Calculated properties

compound  symmetry  system  theory  remark  theoretical band-gap energy [eV]  observed
monoclinic In2SSe2  C2/m  2D slab, 2 layers  HSE06+D3(BJ)  -  2.24  -
Mg2ZrRh  I4/mmm  (100) surface, 6.4 Å film  DFT-HSE06  -  0.00  -
Y2RhSi2  -  slab model of the (100) surface, about 13 Å thick (on the ordered crystal's own axes)  DFT-PBEsol  -  0.00  -
monoclinic Ba2PdPH  P21/m  (010) slab, 4.4 Å film  DFT-r2SCAN  -  1.62  -
monoclinic Bi3AsTe3  P21/m  (010) slab, 4.3 Å film  DFT-HSE06  -  0.77  -
FeRh2Al8  -  (001) film, about 11 Å thick (on the ordered crystal's own axes)  DFT-HSE06  not the ground state  0.00  -
CaZrIr2Al  I-4m2  (100) surface, 4.2 Å film  DFT-HSE06  -  0.00  -
orthorhombic Ba2SrPd  Immm  -  DFT-r2SCAN  -  0.00  -
rhombohedral ordered Mg0.5Hg0.5S  R-3m  (11-20) slab, 7.9 Å film  DFT-r2SCAN  -  2.36  -
tetragonal AgZnPO4  I-4  (100) slab, 7.7 Å film  HSEsol  -  3.81  -
zircon-type ScVO4  I41/amd  (110) surface, 7.2 Å film  GW (G₀W₀@PBE)  -  5.25  bulk ScVO4 (I41/amd): optical gap = 3.49 eV (77 K, lowest band of the luminescence excitation spectrum)
trigonal AlGeS3  P-31m  -  rev-vdW-DF2  -  1.55  -
rhombohedral NiAgCu2  R3m  -  r2SCAN+rVV10  -  0.00  -
trigonal TlCoBiCl6  P312  (11-20) slab, 10.0 Å film  HISS  -  4.56  -
CuAgAl2Te4  I-4  -  DFT-HSE06  -  2.12  -
rhombohedral HfTa2MoC3  R3m  (11-20) slab, 6.2 Å film  DFT-HSE06  -  0.00  -
tetragonal InSn2Sb  I-42d  (110) slab, 9.3 Å film  DFT-PBEsol  -  0.00  -
tetragonal WCo2Ni  I-4m2  (100) slab, 7.1 Å film  DFT-HSE06  -  0.00  -
monoclinic ordered Rb0.5K0.5GeH3  Pm  -  DFT-HSE06  -  3.21  -
monoclinic SnPtSSe3  Cm  2D slab, 2 layers  DFT (LDA)  -  0.59  -
triclinic Ta5Pd  P-1  -  DFT-HSE06  -  0.00  -
monoclinic Ba4Mo2S5O3  C2/m  -  DFT-HSE06  doubtful: a missing or small moment may come from starting with too little spin, or none  0.00  -
monoclinic CaMg2Cu2  C2/m  (001) slab, 10.0 Å film  DFT-HSE06  -  0.00  -
AgHS  Ama2  (110) surface, 10.8 Å film  DFT-HSE06  -  2.60  -
orthorhombic Cs2RbMnO4  Imm2  (100) slab, 15.7 Å film  r2SCAN+rVV10  -  1.50  -
tetragonal PbSn2SSe2  I4/mmm  (110) slab, 8.9 Å film  DFT-HSE06  -  0.71  -
tetragonal Pt5Cu4  I4/mmm  -  DFT-r2SCAN  -  0.00  -
CoNi2Cu4  Immm  -  DFT-r2SCAN  -  0.00  -
tetragonal TaZn  P4/nmm  -  mBEEF  -  0.00  -
vacancy-ordered double perovskite Rb2SnCl6  -  -  OFR2  -  2.60  optical gap = 4.42 eV (powder, diffuse reflectance)
monoclinic Sr5N2SeS  Cm  -  DD-r2SCANH  -  1.97  -
orthorhombic K2VCl3F  Immm  (010) slab, 7.3 Å film  DFT-HSE06  not the ground state  2.79  -